DFT results

DFT-PBEsol run on Rh5Al3 (space group Cmmm) finished: E_form = -0.74 eV/atom
rVV10 run on monoclinic Sc3AsS2Se4 (space group Cm) finished: electron band mass = 0.75 mₑ
r²SCANh run on Li2BaCaBi2 (space group P-3m1) finished: computed smallest direct gap = 1.369 eV
DFT-r2SCAN run on cubic Cs2MgGeCl6 (space group Fm-3m) finished: min. optical phonon freq. at Γ (imag. as negative) = 54.24 cm^-1
MACE-MPA-0 (machine-learned potential) run on trigonal Y2Se2Te (space group P-3m1) finished: E_form = -1.67 eV/atom
DFT-HSE06 run on SrAgAuGe2 (space group I-4m2) finished: average volume per atom = 21.5 Å^3/atom
MS-PBEl run on rhombohedral Sn3Si5 (space group R3m) finished: E_form = 0.20 eV/atom
DFT-PBEsol run on BaEu4Na (space group P4/mmm) (remark: without LO-TO splitting) finished: highest phonon wavenumber at q = 0 (without LO–TO splitting) = 134 cm^-1
DFT-PBEsol run on trigonal HfZr2O6 (space group P-31m) finished: θD from the mean sound velocity = 556.6 K
AM05 run on monoclinic W7Cu (space group C2/m), on the lattice of W7Ag finished: DOS within ~0.2 eV of EF = 0.504 states/eV per atom
DFT-HSE06 run on damiaoite (PtIn2), +2.4% biaxial strain in the (111) plane, other dimensions held (remark: without LO-TO splitting) finished: highest phonon wavenumber at q = 0 (without LO–TO splitting) = 126 cm^-1
MACE-MPA-0 (machine-learned potential) run on monoclinic CuCdAlS3 (space group Cm), -2% biaxial strain in the (001) plane finished: min. optical phonon freq. at Γ (imag. as negative) = 54.68 cm^-1
optB88-vdW run on 3R-NbSe2 finished: min. optical phonon freq. at Γ (imag. as negative) = 124.4 cm^-1
DFT (LDA) run on orthorhombic V2Zn5Fe (space group C222) finished: magnetization M = 0.00 μ_B/atom
PET-MAD-S 1.6 (machine-learned potential) run on cubic Cs2NaCaF6 (space group Fm-3m), at 6 GPa (remark: without LO-TO splitting) finished: highest phonon wavenumber at q = 0 (without LO–TO splitting) = 467 cm^-1
r²SCAN+D3(BJ)-ATM run on tetragonal CuAl3P2Se2 (space group P-4m2), +2% biaxial strain in the (001) plane (remark: doubtful) finished: static k value = 9.3
DFT-PBEsol run on orthorhombic Ag3Pt5 (space group Amm2) finished: bulk modulus B0 = 210 GPa
r²SCAN+rVV10 run on triclinic ZnCdSn2P3As (space group P1) finished: E_form = -0.21 eV/atom
BLYP run on delafossite AgInO2 (space group R-3m), -3% uniaxial strain along [11-20] finished: average volume per atom = 15.8 Å^3/atom [lab value: unstrained AgInO2 (R-3m): volume 14.63 Å³/atom (diffraction)]
DFT (LDA) run on LiAu5Al (space group P4/mmm) (remark: doubtful: it includes the strain energy of another functional's geometry) finished: E_form = -0.33 eV/atom
DFT-HSE06 run on cubic ScGa3 (space group Fm-3m) finished: average volume per atom = 18.6 Å^3/atom [lab value: ScGa3 (Pm-3m): volume 17.17 Å³/atom (diffraction)]
optB88-vdW run on orthorhombic Ta2Al3In (space group Fmmm) finished: average volume per atom = 22.5 Å^3/atom
TM run on tetragonal Sr2RhAg (space group P4/mmm) finished: average volume per atom = 25.6 Å^3/atom
DFT-PBEsol run on CdZn3S2Te2 (space group Pm) (remark: without LO-TO splitting) finished: highest phonon wavenumber at q = 0 (without LO–TO splitting) = 298 cm^-1
DFT-r2SCAN run on orthorhombic BiNbO4 (space group Cmc21), +2.25% uniaxial strain along [010], other dimensions held finished: strain energy Es = 2.533 meV atom⁻¹, uniaxial normal stress (compression negative) = 2.545 GPa
DFT-r2SCAN run on trigonal Co2GaGe2 (space group P-3m1) finished: min. optical phonon freq. at Γ (imag. as negative) = 137.7 cm^-1
DFT-PBEsol run on MgAg2SiTe4 (space group I-4) finished: second-order elastic constant C13 = 40.37 GPa, second-order elastic constant C33 = 57.55 GPa, second-order elastic constant C44 = 18.74 GPa, VRH Poisson's ratio = 0.361, polycrystalline P-wave velocity = 3.488 km/s, transverse sound velocity vt of the polycrystalline aggregate = 1.629 km/s
HSE12s run on ZnAs (space group Pbca), -1.6% uniaxial strain along [010] finished: computed VBM–CBM gap = 0.95 eV [lab value: unstrained ZnAs (Pbca): band gap 0.9 eV (diffuse reflectance)]
DFT-HSE06 run on monoclinic Cd2Zr3O8 (space group C2/m) finished: electron band mass = 0.48 mₑ
DFT-HSE06 run on orthorhombic W2NiPt (space group Pmmm) finished: computed VBM–CBM gap = 0.00 eV
DFT-r2SCAN run on orthorhombic WP2 (space group Cmc21), +1% biaxial strain in the (001) plane finished: average volume per atom = 15.0 Å^3/atom [lab value: unstrained WP2 (Cmc21): volume 14.64 Å³/atom (diffraction)]
DFT-PBEsol run on tetragonal CsMg4P3 (space group P4/mmm) finished: second-order elastic constant C13 = 11.39 GPa, second-order elastic constant C33 = 44.98 GPa, second-order elastic constant C44 = 11.57 GPa, VRH Poisson's ratio = 0.225, polycrystalline P-wave velocity = 4.699 km/s, transverse sound velocity vt of the polycrystalline aggregate = 2.799 km/s